{"formula": "orthorhombic FeMnSSe", "sg": "Pmm2, no. 25", "case": "ultrathin sheet, 1 layer", "xc": "rVV10", "remark": "doubtful", "net moment [μB per atom]": 0.29}
{"formula": "orthorhombic VTiO₄", "sg": "Pmn2₁, no. 31", "xc": "GGA-PBE", "net moment [μB per atom]": 0.17}
{"formula": "rhombohedral Sc₂BiTiO₆", "sg": "R3, no. 146", "xc": "WC", "net moment [μB per atom]": 0.09}
{"formula": "Fe", "case": "(001)-oriented film, about 9 Å thick, with Cu for the outermost Fe", "xc": "GGA-PBEsol", "net moment [μB per atom]": 1.50}
{"formula": "FeRu", "case": "(110)-oriented film, about 8 Å thick, with Os for the outermost Ru", "xc": "PBE+rVV10L", "net moment [μB per atom]": 1.23}
{"formula": "CsCl-type FeCo", "xc": "r²SCAN", "net moment [μB per atom]": 2.37, "measured": "saturation moment per atom = 2.35 μB (CsCl type (B2), atomically ordered)"}
{"formula": "hexagonal FeNi", "sg": "P-6m2, no. 187", "case": "(11-20) slab, 4.9 Å film", "xc": "GGA-PBEsol", "net moment [μB per atom]": 1.78}
{"formula": "monoclinic Co₃Sr₂BaO₆", "sg": "C2, no. 5", "xc": "LDA", "net moment [μB per atom]": 0.74}
{"formula": "monoclinic Co₄Mn₂WMoP₄", "sg": "Pm, no. 6", "xc": "r²SCAN", "net moment [μB per atom]": 0.76}
{"formula": "CrSiTe3", "sg": "R-3", "case": "sheet, 1 layer", "xc": "r2SCAN+D3(BJ)", "net moment [μB per atom]": 0.60}
{"formula": "tetragonal PdCoFe₂", "sg": "P4/mmm, no. 123", "xc": "LDA", "net moment [μB per atom]": 1.91}
{"formula": "W2MoCrN4", "sg": "Cm", "xc": "GGA-PBE", "net moment [μB per atom]": 0.22}
{"formula": "L12 NiFe₃", "case": "(111) slab, 6.0 Å film", "xc": "LDA", "net moment [μB per atom]": 1.96}
{"formula": "orthorhombic VHfO₄", "sg": "Cmmm, no. 65", "case": "(100) slab, 13.1 Å film", "xc": "GGA-PBE", "net moment [μB per atom]": 0.17}
{"formula": "inverse Heusler Mn2CoAl", "sg": "F-43m", "xc": "GGA-PBEsol", "remark": "doubtful", "net moment [μB per atom]": 0.50, "measured": "saturation moment per atom = 0.5 μB (polycrystal, 5 K, SQUID magnetometry)"}
{"formula": "monoclinic ordered FeGe₀.₅Si₀.₅", "sg": "P2₁, no. 4", "xc": "LDA", "net moment [μB per atom]": 0.51, "measured": "FeGe0.5Si0.5 (alloy, cubic FeSi type, P213): saturation moment per atom = 0.1 μB (polycrystal, 5 K, spontaneous moment, SQUID magnetometry)"}
{"formula": "CsCl-type CoTi", "xc": "vdW-DF", "net moment [μB per atom]": 0.36}
{"formula": "hexagonal NiCsCl₃", "sg": "P6₃/mmc, no. 194", "xc": "rVV10+U", "net moment [μB per atom]": 0.40}
{"formula": "orthorhombic VO₂", "sg": "Pnma, no. 62", "case": "(001) slab, 4.2 Å film", "xc": "GGA-PBEsol", "net moment [μB per atom]": 0.33}
{"formula": "tetragonal Al₂NiCo", "sg": "P4/mmm, no. 123", "case": "(110) slab, 6.1 Å film", "xc": "WC", "net moment [μB per atom]": 0.00}
{"formula": "rhombohedral Ta₃MnNa₂O₈", "sg": "R3m, no. 160", "xc": "GGA-PBE", "net moment [μB per atom]": 0.18}
{"formula": "L12 Ni₃Fe", "sg": "Pm-3m, no. 221", "case": "(111) slab, 4.0 Å film", "xc": "GGA-PBEsol", "net moment [μB per atom]": 1.17}
{"formula": "CoAg", "sg": "R-3m", "case": "(10-10) surface, 3.9 Å film", "xc": "GGA-PBEsol", "net moment [μB per atom]": 0.94}
{"formula": "B2 RhFe", "case": "(110) slab, 6.4 Å film", "xc": "optB88-vdW", "net moment [μB per atom]": 2.10}
{"formula": "hexagonal BiMn", "sg": "P6₃/mmc, no. 194", "xc": "GGA-PBEsol", "net moment [μB per atom]": 1.74, "measured": "saturation moment per atom = 1.98 μB (0 K)"}
{"formula": "orthorhombic FeOCl", "sg": "Pmmn, no. 59", "xc": "LDA", "remark": "not the ground state", "net moment [μB per atom]": 1.22}
{"formula": "hexagonal CoRh", "sg": "P-6m2, no. 187", "case": "(11-20) slab, 9.2 Å film", "xc": "GGA-PBEsol", "net moment [μB per atom]": 1.30}
{"formula": "NiAs-type CrTe", "sg": "P6₃/mmc, no. 194", "case": "(10-10) slab, 3.6 Å film", "xc": "GGA-PBEsol", "net moment [μB per atom]": 2.00}
{"formula": "tetragonal Pd₅CoI₂", "sg": "I4/mmm, no. 139", "case": "ultrathin sheet, 2 layers", "xc": "r²SCAN", "remark": "doubtful: the cells may be in different spin or electronic states, so their differences needn't come from the stated change", "net moment [μB per atom]": 0.49}
{"formula": "tetragonal NiCoFe₂", "sg": "P4/mmm, no. 123", "case": "(110) slab, 6.2 Å film", "xc": "LDA", "net moment [μB per atom]": 2.01}
{"formula": "Pd", "case": "(111)-oriented film, about 9 Å thick, with Co for the outermost Pd", "xc": "GGA-PBE", "net moment [μB per atom]": 1.14}
{"formula": "O1-CoO₂", "case": "ultrathin sheet, 3 layers", "xc": "optB88-vdW", "net moment [μB per atom]": 0.30}